Computed values

AlNb4Te4Se4 (space group F-43m), (311) surface, ending in TeSe (out of TeSe2) over Al, from the bulk band edges; HSE06; ionization energy 5.48 eV
BaGeS3 (space group P21/c), (001) surface, ending in BaS over S, from the bulk band edges; r²SCAN+rVV10; ionization energy 5.17 eV
tetragonal BaCuSeF (102) (space group P4/nmm), CuF-terminated, with Ba beneath, from the bulk band edges; HSE06; ionization energy 3.96 eV [expt.: BaCuSeF (P4/nmm): ionisation energy 5.17 eV (film, XPS/UPS)]
monoclinic Gd3Y13O24 (110) (space group C2), YO3-terminated, with 2 Y beneath, from the bulk band edges; HSE06; ionization energy 5.71 eV
trigonal KAlSiO4 (11-20) (space group P31c), O-terminated, with O and KAlSiO beneath, from the bulk band edges; HSE06; ionization energy 8.37 eV
tetragonal ordered CuIn0.5Al0.5Te2 (110) (space group I-4), CuInTe2-terminated, with Te beneath, from the bulk band edges; HSE06; ionization energy 5.26 eV
orthorhombic MgW2O6 (210) (space group Pmn21), O-terminated, with O and W2O beneath, from the bulk band edges; HSE06; ionization energy 5.25 eV
monoclinic RbV3O8 (011) (space group P21/m), O-terminated, with O and O beneath, from the bulk band edges; HSE06; ionization energy 8.43 eV